Simulation summary

monoclinic intermetallic VMoCo4 in C2/m by PBE+D2 (remark: doubtful: it includes the strain energy of another functional's geometry) -> heat of formation 0.02 eV per atom
Ni2Cu3 in C2/m, (100) surface, 10.8 Å film by SevenNet-l3i5 (machine-learned potential) -> specific surface energy 1.86 J/m²
sodium yttrium fluoride, (11-20) film, approx. thickness: 8 Å, orientation: {110} (parent cubic basis), substitution: Tl for outermost Y by DFT (PBEsol) -> CBM depth below vacuum 4.15 eV
C49 hafnium disilicide, Ge atom occupying a Si lattice site (Ge_Si) (next to 4 Hf and 4 Si), 12.5% Ge-doped by DFT (r2SCAN) -> electronic density of states near the Fermi level (within about 0.4 eV) 0.235 states/eV per atom
monoclinic palladium nickel silicide (PdNiSi2) in P2_1/m, (010) slab, 3.4-Å-thick slab by DFT (PBE) -> electron work function 4.53 eV
rhombohedral cadmium mercury sulfide (CdHgS2) in R3m, I atom occupying a S lattice site (I_S) (next to 1 Cd and 3 Hg), on 1 of 14 sublattice sites by DFT (r2SCAN) -> lattice parameter a 4.242 Å, lattice constant c 20.66 Å, mean distance between the dopant and its 4 nearest neighbours 3.055 Å, ΔV_atom/V_atom 3.960 %
orthorhombic I1 Sb1 Te2(001) in Pmma, 17.0-Å-thick slab by PET-MAD-S 1.6 (machine-learned potential) -> specific surface energy 0.19 J/m²
trigonal Nb1 S1 Se1 in P-3m1, sheet, number of layers: 1 by PBE+D3(BJ) -> electronic density of states near the Fermi level (within about 0.2 eV) 0.905 states/eV per atom
orthorhombic barium copper oxide (Ba2CuO3) in Immm by DFT (PBE) -> electronic density of states near the Fermi level (within about 0.2 eV) 0.127 states/eV per atom
In3GaTe4 in I-42m by AM05 -> heat of formation -0.28 eV per atom
hexagonal close-packed lutetium(0001), 16.1-Å-thick slab by DFT (PBE) -> electron work function 3.22 eV; vs measured: Lu (P63/mmc): work function 3.3 eV (experimental value quoted from Michaelson's 1977 compilation)
hexagonal intermetallic Pd6ZnHg in P-6m2, neutral Zn-on-Pd antisite (Zn_Pd) (site 1 of 2), simulation box of 24 atoms by DFT-LDA -> average displacement of first-nearest-neighbor atoms away from the defect site -0.021 Å, maximum displacement of a host atom from its unrelaxed position 0.136 Å
trigonal As3 Ga4 P1 in P3m1, Sn atom occupying a Ga lattice site (Sn_Ga) (site 3 of 4), on 1 of 16 sublattice sites by DFT (PBE) (remark: doubtful) -> substitution energy 1.25 eV
Ge1 Sb2 Se4, neutral missing Se atom (v_Se) (site 2 of 4) in a sheet, 28-atom host supercell, chemical potentials taken from the elemental phases by rev-vdW-DF2 -> formation enthalpy 1.59 eV
monoclinic platinum nickel silicide (PtNiSi2) in Pm, neutral missing Si atom (v_Si) (next to 2 Ni, 4 Pt and 4 Si), 24-atom host supercell, chemical potentials taken from the elemental phases by MACE-MPA-0 (machine-learned potential) -> formation enthalpy 0.90 eV
tetragonal barium copper mercury sulfide (Ba2CuHgS4) in P4/mmm, Bi atom occupying a Hg lattice site (Bi_Hg), on 1 of 4 sublattice sites by DFT (PBEsol) (remark: doubtful) -> substitution energy 0.82 eV
orthorhombic Pd1 S1 Se1 in Pca2_1 by PET-MAD-S 1.6 (machine-learned potential) -> average volume per atom 21.2 Å³/atom
NaCu4S3O in P3m1 by MACE-MPA-0 (machine-learned potential) -> highest zone-center phonon frequency of the computed cell 599.9 cm^-1
AuCu3-type YPt3 by LAK -> electronic density of states near the Fermi level (within about 0.4 eV) 0.572 states/eV per atom
WPb2 in P6222, (0001) surface, 10.2 Å film by optB86b-vdW (remark: doubtful: it includes the strain energy of another functional's geometry) -> specific surface energy 0.77 J/m²
C15 CaAl2 in Fd-3m by revTPSS -> electronic density of states near the Fermi level (within about 0.4 eV) 0.520 states/eV per atom
trigonal intermetallic PtCdAl2(10-10) in P-3m1, 3.6-Å-thick slab by DFT (PBEsol) -> specific surface energy 1.11 J/m²
monoclinic scandium aluminum gallium nitride (Sc4AlGaN6) in C2/m by r2SCAN+D3(BJ) -> average volume per atom 10.5 Å³/atom
orthorhombic titanium cobalt silicide (TiCoSi) in Pnma, (010) slab, 3.7-Å-thick slab by DFT-LDA -> electronic density of states near the Fermi level (within about 0.2 eV) 0.876 states/eV per atom